B2 ruthenium monoaluminide (Pm3̄m), pressure: 2.5 GPa by DFT-PBEsol => EPC constant λ 0.363, electronic mean free path at room temperature 9.087 nm
B1 scandium monosulphide, pressure: 4 GPa by DFT-r2SCAN => EPC constant λ 0.804, electronic mean free path at room temperature 3.133 nm [measured: ScS (rocksalt, Fm-3m) at ambient pressure: electron–phonon coupling constant 0.61 (ceramic, by McMillan's formula, specific heat with McMillan formula)]
B2 AlIr, pressure: 2 GPa by DFT-PBEsol => EPC constant λ 0.100, electronic mean free path at room temperature 115.0 nm
cubic AlRu₂Ti (Fm3̄m), keeping the TiNi₂Al lattice by DFT-PBEsol => EPC constant λ 0.436, electronic mean free path at room temperature 5.330 nm
3R-calcium disilicide (R3̄m), uniaxial strain ε = +2.4% along [11̄00] by DFT-PBEsol => EPC constant λ 0.166, electronic mean free path at room temperature 13.92 nm
Ti (Fm-3m), at 4 GPa by DFT-PBEsol => EPC constant λ 1.202, electronic mean free path at room temperature 1.673 nm [measured: Ti (P63/mmc) at ambient pressure: electron–phonon coupling constant 0.38 (empirical, from tunnelling, Tc and specific heat)]
face-centered cubic gold by DFT-PBEsol => EPC constant λ 0.165, electronic mean free path at room temperature 36.16 nm [measured: electron–phonon coupling constant 0.13 (femtosecond pump-probe reflectivity)]
cubic Ga₂Au (Fm3̄m) by DFT-r2SCAN => EPC constant λ 0.573, electronic mean free path at room temperature 10.96 nm [measured: electron–phonon coupling constant 0.442 (fluorite, single crystal, by McMillan's formula, from measured Tc, assuming mu* = 0.1)]